{"compound": "Se1 Te2", "space_group": "R3m", "system": "(0001) biaxial strain, ε = +2.4%", "method": "HSE06+D3(BJ)", "calculated E_g [eV]": 0.48}
{"compound": "AgAlS2", "space_group": "R-3m", "method": "HSE06", "calculated E_g [eV]": 2.65, "experiment": "AgAlS2 (chalcopyrite, I-42d): band gap = 3.13 eV"}
{"compound": "Au2 In1 O6 Sc1", "space_group": "P2/m", "method": "rMS-RPBEl", "calculated E_g [eV]": 0.83}
{"compound": "Mo1 V3", "space_group": "Fm-3m", "method": "M06-SX", "calculated E_g [eV]": 0.00}
{"compound": "α-TiPt", "system": "+4.5% uniaxial strain parallel to [001]", "method": "HSE12s+SOC", "calculated E_g [eV]": 0.00}
{"compound": "Cd3 Hg1 S2 Se2", "space_group": "R3m", "system": "(10-10) biaxial strain, ε = +1%", "method": "r2SCAN", "calculated E_g [eV]": 0.54}
{"compound": "Nb2 Pt1 S8 Ti1", "space_group": "P3m1", "system": "(0001) biaxial strain, ε = +1.2%", "method": "HSE06+D3(BJ)", "calculated E_g [eV]": 0.00}
{"compound": "Ba1 I1 Na1 O6 Sr1", "space_group": "R3", "method": "PBEsol", "calculated E_g [eV]": 2.39}
{"compound": "LaLuO3", "space_group": "R-3", "method": "HSE06", "calculated E_g [eV]": 5.37, "experiment": "LaLuO3 (Pnma): optical gap = 5.6 eV (at an unstated temperature, on a single crystal)"}
{"compound": "Mo5 Nb1", "space_group": "Cmmm", "method": "PBEsol", "calculated E_g [eV]": 0.00}
{"compound": "monoclinic LaNbO4", "system": "(001) biaxial strain, ε = +2.4%", "method": "HSE06", "calculated E_g [eV]": 5.76, "experiment": "unstrained LaNbO4 (monoclinic fergusonite, C2/c): band gap = 4.35 eV (powder, UV-vis diffuse reflectance)"}
{"compound": "Ba1 I6 K2 Sr1", "space_group": "C2/m", "method": "LDA", "calculated E_g [eV]": 3.44}
{"compound": "C1 Si1 Zr2", "space_group": "Pmn21", "method": "HSE06", "calculated E_g [eV]": 0.00}
{"compound": "ZrMo2O8", "space_group": "P-3m1", "method": "SCAN0", "calculated E_g [eV]": 5.66}
{"compound": "Ba1 K2 S2", "space_group": "I4/mmm", "method": "HSE06", "calculated E_g [eV]": 3.02}
{"compound": "F6 Pb1 Ti1", "space_group": "Fm-3m", "system": "uniaxial [001] strain of +3%, laterally clamped", "method": "r2SCAN", "calculated E_g [eV]": 4.40}